Simulation summary

| formula | symmetry | case | expt. | functional | remark | result |
|---|---|---|---|---|---|---|
| Al₈Cu₄Sm | I4/mmm, No. 139 | point defect Hᵢ | - | BEEF-vdW | 4f moments left out | binding energy of one added H atom -0.83 eV; volume that one added H atom takes up 3.0 Å³; change of the cell's net moment with one H atom added 0.00 μB |
| CsLaRh4As4 | P4mm | - | - | r2SCAN+rVV10 | - | volume 21.4 Å³ per atom |
| Pd₂ScY | Fm3̄m, No. 225 | - | - | DFT-PBE | - | volume 20.0 Å³ per atom |
| wurtzite carborundum (101̄0) | - | - | SiC (hexagonal, P63mc): mean surface energy = 3 J/m² | r2SCAN+rVV10 | - | surface energy 2.83 J/m² |
| ZnPtTh (210) | Pnma, No. 62 | - | - | PET-MAD, on structures that it relaxed and DFT didn't | on (210), nearest to Pt and Th | energy of CH4's fragments side by side by a learned potential, which relaxed the structures -0.05 eV |
| ZnLi₂Sb | Fm3̄m, No. 225 | - | - | DFT-r2SCAN | - | energy of formation -0.38 eV per atom |
| rock-salt CsH | Fm-3m | - | volume = 32.40 Å³/atom (diffraction) | r2SCANh | - | volume 32.5 Å³ per atom |
| InZnIO₆ | P4₂nm, No. 102 | - | - | HSE06+D3 | - | volume 11.4 Å³ per atom |
| In₄P₃Sb (ε = −2%) | - | - | - | HSE with spin-orbit coupling, exact exchange interpolated by composition | - | height of the lowest X or L valley 0.811 eV |
| Ba₂MgO₆ | C2/c, No. 15 | - | - | r2SCAN+rVV10 | - | net moment 0.00 μB per atom |
| LaLi₃I₆ | C2/m, No. 12 | point defect Te_I | - | r2SCAN+rVV10, against HSE06's band edges | - | defect's donor level, below the conduction-band bottom 3.08 eV; defect's acceptor level, above the valence-band top 1.57 eV; defect's deepest level, from the nearer band edge 1.57 eV |
| methoxytrimethylsilane at 140 °C | - | - | - | PBE-D3 | - | saddle energy on oxide 0.86 eV; reaction energy on oxide -0.26 eV; log10 of the selectivity for oxide 2.96 |